First-principles data

r2SCAN meta-GGA gives the neutral point defect $\mathrm{H_{i}}$ in tetragonal Zn$_2$SiO$_4$ [I$\bar{4}$2d] (calculated in a cell of 28 atoms) (remark: doubtful) a M$_{tot}$ per cell of 0.002 μB and a largest local magnetic moment (spin contribution) of 0.000 μB. DFT (PBEsol) predicts that monoclinic RuNiSi$_4$(100) [C2/m] (12.4-Å-thick slab) has a D(E) averaged from about 0.2 eV below to about 0.2 eV above E$_F$ of 0.348 states/eV per atom. SevenNet-l3i5 (machine-learned potential) predicts that YNiRh4 [Cmmm] has a Debye characteristic temperature from elastic data of 338.7 K. DFT (PBEsol) predicts that the neutral point defect $\mathrm{V_{O}}$ (site 2 of 2) in rhombohedral Li$_2$TaNbO$_6$ [R3] (calculated in a cell of 40 atoms) has a computed width of the largest electronic gap close to E$_F$ of 3.024 eV and a computed energy separation between the highest filled and lowest empty states of 0.399 eV. HSE06@PBE gives an isolated sheet of triclinic As$_2$S$_3$ [P$\bar{1}$] (2L) a valence band maximum below the vacuum level of 6.12 eV. DFT (PBEsol) gives a neutral Al-on-P antisite (next to 4 Al and 2 Ga) in AlGaP2 [P4/mmm] (32-atom cell) a mean radial displacement of the defect's first coordination shell (positive outward) of 0.171 Å and a max. displacement of host atoms of 0.186 Å. DFT-LDA gives a (11$\bar{2}$0) surface slab of NbN (thickness ~9 Å, Zr replacing the outermost Nb atoms) an E$_{vac}$ − E$_F$ of 3.87 eV. Experiment gives Cu2O (Pn-3m) a band gap of 2.17 eV (cuprite, single crystal, 1.2 K, optical absorption). B3LYP+D3(BJ)-ATM predicts that cuprite Cu$_2$O has a computed width of the largest electronic gap close to E$_F$ of 2.525 eV and a computed energy separation between the highest filled and lowest empty states of 2.525 eV. r2SCAN meta-GGA gives orthorhombic LiBC$_5$(010) [Amm2] (11.5-Å-thick slab) (remark: doubtful: it includes the strain energy of another functional's geometry) a surface formation energy of 3.29 J m-2. PBE0@PBE gives an isolated sheet of Bi$_2$Se$_2$Te a valence band maximum below the vacuum level of 6.66 eV. As measured, Al0.5In0.5P (alloy, F-43m) has a smallest direct gap of 2.69 eV (film, 5 K). mBJ gives the point defect $\mathrm{Zn_{Al}}$ in CuPt-ordered InAlP$_2$ [R3m] (1/7 substitution) a computed width of the largest electronic gap close to E$_F$ of 2.147 eV and a computed energy separation between the highest filled and lowest empty states of 0.000 eV. PBE+D3 predicts that Li substituting for Sn in SnC [Fm-3m] (1 in 16) (remark: doubtful: it includes the strain energy of another functional's geometry) has a substitution energy of -0.17 eV. DFT (PBE) gives Sc4AlN5 [C2/m] a formation energy from the elements of -1.72 eV per atom. PBE+D3(BJ) gives monoclinic AlGaCl$_6$ [C2] a lattice parameter a of 5.995 Å, a lattice parameter b of 10.38 Å, a lattice parameter c of 6.184 Å, a crystal density of 2.815 g/cm^3, an average nearest-neighbor distance of 2.338 Å and an angle between the a and c axes of the conventional cell of 108.4 °. HSE06@PBE predicts that trigonal Mg$_2$SSe(11$\bar{2}$0) [P3m1] (6.2-Å-thick slab) has an EA of 2.89 eV. DFT (PBE) predicts that a (110) surface slab of KCl (thickness ≈ 8 Å) has a lattice parameter a of 3.821 Å, a lattice parameter b of 5.404 Å, an average nearest-neighbor distance of 3.284 Å and a vertical distance between the top and bottom atoms of 5.424 Å. SevenNet-l3i5 (machine-learned potential) predicts that Ca4Zr4S7O5 [P1] has a Debye characteristic temperature from elastic data of 338.7 K. DFT (PBE) gives L10 NiFe(101) [P4/mmm] (12.1-Å-thick slab) an E$_{vac}$ − E$_F$ of 4.97 eV. DFT (PBEsol) gives orthorhombic Ti$_2$HfCN$_2$(010) [Imm2] (8.7-Å-thick slab) a surface formation energy of 1.61 J m-2. r2SCAN meta-GGA predicts that the (001) surface of ZrSi2 [Cmcm] (7.4 Å film) has a D(E) averaged from about 0.2 eV below to about 0.2 eV above E$_F$ of 0.374 states/eV per atom. r2SCAN+D3(BJ) predicts that an isolated sheet of monoclinic ZrPtS$_2$Se$_2$ [Pm] (1 monolayer) (remark: doubtful) has a valence band maximum below the vacuum level of 5.71 eV. RPBE gives the (111) surface of Pd [Fm-3m] (20.1 Å film) a D(E) averaged from about 0.2 eV below to about 0.2 eV above E$_F$ of 2.150 states/eV per atom. DFT-LDA gives orthorhombic Pd$_2$InAs(100) [Pmn2$_1$] (3.5-Å-thick slab) a D(E) averaged from about 0.2 eV below to about 0.2 eV above E$_F$ of 0.664 states/eV per atom. Experimentally, LiGaS2 (Pna21) has a volume of 19.90 Å³/atom (diffraction). PW91 predicts that tetragonal LiGaS$_2$ [I$\bar{4}$2d] has an average volume per atom of 20.5 Å^3/atom. DFT (PBE) gives a (11$\bar{2}$0) surface slab of AgAl (thickness ~9 Å, Sn replacing the outermost Al atoms) an E$_{vac}$ − E$_F$ of 4.01 eV. rev-vdW-DF2 gives tetragonal HfTiC$_2$(110) [P4/mmm] (8.9-Å-thick slab) a D(E) averaged from about 0.2 eV below to about 0.2 eV above E$_F$ of 0.173 states/eV per atom. DFT (PBEsol) predicts that cubic TaWMo$_2$(110) [Fm$\bar{3}$m] (9.0-Å-thick slab) (remark: doubtful) has a D(E) averaged from about 0.2 eV below to about 0.2 eV above E$_F$ of 0.693 states/eV per atom. MACE-MPA-0 (machine-learned potential) gives tetragonal TiMoN [I4$_1$md] a G$_H$ of 93.05 GPa, an isotropic Young's modulus in the Voigt–Reuss–Hill (VRH) scheme of 246.6 GPa, a C$_{11}$ of 483.8 GPa, a C$_{12}$ of 164.3 GPa, a C$_{13}$ of 189.4 GPa and a C$_{33}$ of 224.1 GPa. DFT (PBE) gives rhombohedral K$_4$ZnP$_2$(11$\bar{2}$0) [R$\bar{3}$m] (8.5-Å-thick slab) a surface formation energy of 0.31 J m-2. As measured, bulk ScCu (CsCl type, Pm-3m) has a band gap of 0 eV (a metal, no gap). DFT (PBE) gives the (110) surface of B2 ScCu [Pm-3m] (9.2 Å film) a computed bandgap energy of 0.00 eV. TPSS predicts that trigonal PbSbAsO$_6$ [P312] (remark: doubtful: it includes the strain energy of another functional's geometry) has an energy of mixing ΔE$_{mix}$ (reference states: PbSb$_2$O$_6$ and PbAs$_2$O$_6$, both in space group P$\bar{3}$1m) of 13.32 meV atom⁻¹. r2SCAN meta-GGA predicts that the point defect $\mathrm{Li_{Cu}}$ in tetragonal CuSnO$_2$ [P4/nmm] (25% Li substitution) has a D(E) averaged from about 0.4 eV below to about 0.4 eV above E$_F$ of 0.242 states/eV per atom.